First-principles data

Na7Cr4O8 (P-3m1), wavelength: 633, thickness: 10
functional: DFT-r2SCAN
redness a*: 25
yellowness b*: -4
chroma C*: 26
share of sunlight that a flat surface absorbs: 52 %
transmittance of daylight through a film 10 nm thick: 76 %
redness a* less yellowness b*: 29

Ba2CaBi2 (Pnma), temperature: 300
functional: r2SCAN+rVV10
lattice thermal conductivity in its best direction at 300 K by the Boltzmann equation in r2SCAN: 0.55 W/(m K)
mean lattice thermal conductivity with one isotope of each element at 300 K by the Boltzmann equation in r2SCAN: 0.44 W/(m K)
share of the heat-carrying phonons' scattering that is by four-phonon collisions at 300 K by the Boltzmann equation in r2SCAN: 15.0 %
free path beyond which half of the heat is carried at 300 K by the Boltzmann equation in r2SCAN: 8.7 nm
lattice thermal conductivity along a at 300 K by the Boltzmann equation in r2SCAN: 0.33 W/(m K)
lattice thermal conductivity along b at 300 K by the Boltzmann equation in r2SCAN: 0.55 W/(m K)

SbAs (antimony arsenide) (P63mc)
functional: r2SCAN+D4
density: 5.69 g/cm³
energy above competing phases: 21 meV/atom
states at Fermi level: 0.13 per eV per atom
lab value: SbAs (stibarsen, R-3m): density = 6.307 g/cm³ (calculated from X-ray cell)

ScZrNi4B4C2 (P4mm)
functional: DFT-r2SCAN
shear modulus: 84 GPa
Young's modulus: 224 GPa

LiGaAs4 (F222)
functional: r2SCAN+rVV10 with independent particles and G0W0's gap, where absorption reaches 1 per μm
remark: by direct transitions alone, 0.24 eV above the indirect gap
photon energy at which absorption reaches 1 per μm: 2.15 eV

Cd3Be11Te14 (P-4m2), temperature: 300
functional: Boltzmann equation in r2SCAN+rVV10
mean lattice thermal conductivity at 300 K by the Boltzmann equation in r2SCAN: 10.01 W/(m K)
lattice thermal conductivity in r2SCAN with dispersion forces at 300 K in the worst direction: 3.78 W/(m K)
ratio of the lattice thermal conductivity in r2SCAN with dispersion forces at 300 K in the best direction to that in the worst: 3.5
mean width of the phonons, as a share of their frequency, in r2SCAN with dispersion forces at 300 K: 0.7 %
share of the lattice thermal conductivity that is tunnelling between modes at 300 K by the Boltzmann equation in r2SCAN: 1.83 %

KMgHF2 (P-3m1)
functional: r2SCAN+rVV10
formation energy: -2.53 eV per atom

Sb2O3F3 (R32)
functional: r2SCAN+rVV10
formation energy: -1.82 eV per atom

BeZnSnGeAs4 (I-4)
functional: DFT-r2SCAN
formation energy: -0.24 eV per atom

TlInS2 (thallium indium sulfide) (R-3m)
functional: DFT-r2SCAN
volume: 24.2 Å³ per atom
lab value: volume = 23.39 Å³/atom (diffraction)

Hf3O3N2 (R-3m)
functional: r2SCAN with independent particles and G0W0's gap
Abbe number: 28.0
spread of the onset of absorption between polarisations: 0.11 eV
electronic permittivity by independent particles: 5.79
limiting solar efficiency of a film 500 nm thick: 0.0 %
absorption coefficient at 589 nm: 0.00 per μm

Al2Si13P2S2 (P-4m2)
functional: HSE06+D3
computed least direct gap: 0.64 eV
density: 2.39 g/cm³